Computed values

formula, symmetry, case, measured, theory, remark, calculated band gap [eV]
tetragonal BeCu2SiS4, I-42m, -, -, DFT-LDA, -, 1.46
tetragonal Mg2ZnSe2Te, I-4m2, using the Cd2ZnSe2Te cell parameters, -, HSEsol, -, 2.19
rhombohedral Pt3O8, R-3, -, -, HSE, -, 0.00
rhombohedral ordered In0.5Ga0.25Al0.25Sb, R3m, -, -, HSE, -, 0.46
SrPdP, P-6m2, -, -, HSE, -, 0.00
orthorhombic BeZnSe2, Pmn21, -, -, HSE, -, 3.40
trigonal GaB2P2Sb, P3m1, at a pressure of 5 GPa, -, DFT-LDA, doubtful: the gap is so narrow that the bands may be crossed or inverted, 0.10
hexagonal zinc oxide (ZnO), P63/m, -, "ZnO (P63mc): band gap = 3.28 eV (powder, 300 K, photoluminescence)", HSE, -, 2.72
NiWO4, P2/c, -1.5% biaxial strain in the (100) plane, "unstrained NiWO4 (monoclinic wolframite, P2/c): band gap = 3.0 eV (powder, 300 K, optical absorption)", PBEsol+DMFT, not the ground state, 3.27
Ti2Al3, P4/m, -, -, HSE, -, 0.00
orthorhombic ordered Hf0.25Zr0.25Ti0.5TaGe, Amm2, at a pressure of 16 GPa, -, HSE, -, 0.00
RbAuSe, Cmcm, -, -, r²SCANh, -, 2.73
tetragonal BaSr2Zr3O9, P4/mmm, -, -, GGA-PBEsol, -, 3.23
trigonal Hf2SnS6, P-3m1, at a pressure of 1 GPa, -, HSE06+D3, -, 1.84
cubic Ba2AuAs, Fm-3m, -, -, HSE, -, 0.94
HfTi2, P-6m2, -, -, HSE, -, 0.00
orthorhombic ordered Zn0.5Hg0.5S0.25Se0.25Te0.5, Fmm2, -, -, DFT-LDA, -, 0.00
Ti3Cd2, R-3m, -, -, r²SCAN, -, 0.00
tetragonal Hf2Pb, I4/mcm, -, -, r²SCAN+rVV10, -, 0.00
tetragonal LaFeGe, I41md, -, -, optB86b-vdW, not the ground state, 0.00
orthorhombic Y2AlSi2, Immm, +0.5% (001) biaxial strain, -, HSE, -, 0.00
Mg2CdBN3, P63/mmc, -, -, HSE, -, 0.70
hexagonal magnesium nitride chloride (Mg2NCl), P63/mmc, -, -, HSE, -, 3.68
trigonal zinc silicon nitride (ZnSiN2), P3m1, +1.5% strain applied along the [11-20] axis, -, DD-PBE0, -, 2.01
tetragonal ordered Hf0.5Zr0.5Rh3, P4/mmm, using the HfNbRh6 cell parameters, -, BLYP, -, 0.00
cubic Al4N3P, P-43m, -, -, HSE, -, 0.61
tetragonal Ba3Ti2S6, I4/mmm, -, -, HSE, -, 0.00
monoclinic Mg4VSbAs6, Cm, -, -, HSE, -, 0.57
rhombohedral ordered In0.75Ga0.25Se, R3m, +3% (0001) biaxial strain, -, GW (G0W0 from r²SCAN), -, 0.56
monoclinic Mg2Ag3Sn, C2/m, -, -, BEEF-vdW, -, 0.00
Li2Na2SeTe, P4mm, -, -, HSE, -, 2.09
YZr2Rh3, P4/mmm, -, -, SCAN, -, 0.00